Calculated properties

Crystal & Symmetry & System & lab value & Method & Remark & Calculated minimum direct band gap [eV] \\
\hline
SnTiBa$_{2}$O$_{6}$ & No. 225 & at 6 GPa & - & hybrid DFT (HSE06) & - & 4.847 \\
ordered In$_{0.75}$Ga$_{0.25}$Se & - & 2D slab, +1% biaxial strain in its plane & - & HSE06@PBE & - & 2.284 \\
ordered MoS$_{0.5}$Se$_{1.5}$ & No. 187 & - & - & HSE06@PBE & - & 1.096 \\
ordered Mg$_{0.5}$Zn$_{0.5}$O & No. 8 & - & Mg0.5Zn0.5O (alloy, P63mc): band gap 4.5 eV (film) & PBE0 & - & 4.339 \\
Zn2SSe & P-4m2 & - & - & HSE06@PBE & - & 2.679 \\
ordered Sc$_{0.5}$Al$_{0.5}$N & No. 12 & - & - & hybrid DFT (HSE06) & - & 2.874 \\
Sb$_{2}$Se$_{2}$Te & - & 2D slab & - & HSE06+D3(BJ) & - & 1.251 \\
HfSiO$_{4}$ & No. 65 & on the lattice of TiSiO4 & - & hybrid DFT (HSE06) & - & 3.349 \\
tetragonal TiPbO$_{3}$ & No. 99 & - & - & hybrid DFT (HSE06) & - & 3.552 \\
AlGa$_{5}$N$_{6}$ & No. 146 & -1.6% uniaxial strain along [0001] & - & HSE06@PBE & - & 3.381 \\
GaSc$_{2}$N$_{3}$ & No. 12 & - & - & DFT-PBE & - & 1.089 \\
TiSrO$_{3}$ & No. 38 & - & TiSrO3 (Pm-3m): smallest direct gap 3.74 eV (photoelectrolysis quantum efficiency) & GW (G₀W₀@PBE) & - & 3.814 \\
Y$_{2}$BeP$_{2}$S & No. 187 & - & - & PBE0@PBE & - & 2.953 \\
β-SiC & - & -1% uniaxial strain along [001] & unstrained SiC (3C, F-43m): smallest direct gap 6.0 eV (298 K) & GFN1-xTB (tight binding) & - & 3.830 \\
AlN & No. 216 & - & AlN (F-43m): smallest direct gap 5.93 eV (film, spectroscopic ellipsometry) & GW (G₀W₀@PBE) & - & 5.597 \\
Cs4TiSnCl12 & P4/mmm & at 0.5 GPa & - & DFT (LDA) & - & 2.223 \\
Li3PS4 & I-42m & - & - & BLYP+D3(BJ) & - & 2.750 \\
ordered MgZr$_{0.5}$Ti$_{0.5}$O$_{3}$ & No. 38 & - & - & rSCAN & - & 3.567 \\
MgPbI$_{4}$ & No. 166 & - & - & DFT (LDA) & - & 1.759 \\
α-CsCl & - & +0.5% biaxial strain in the (001) plane & unstrained CsCl (Pm-3m): band gap 8.0 eV & GW (G₀W₀@PBE) & - & 7.425 \\
BaSrHf2O6 & P4/mmm & -1.5% biaxial strain in the (001) plane & - & DFT-PBEsol & - & 3.794 \\
ordered Cd$_{0.5}$Zn$_{0.5}$ClBr & No. 8 & +3% biaxial strain in the (100) plane & - & HSE06@PBE & - & 4.177 \\
InBPAs & No. 160 & - & - & DFT (LDA) & doubtful: the gap is so narrow that the bands may be crossed or inverted & 0.235 \\
cubic SnCsBr$_{3}$ & No. 221 & - & - & DFT-PBEsol & - & 0.265 \\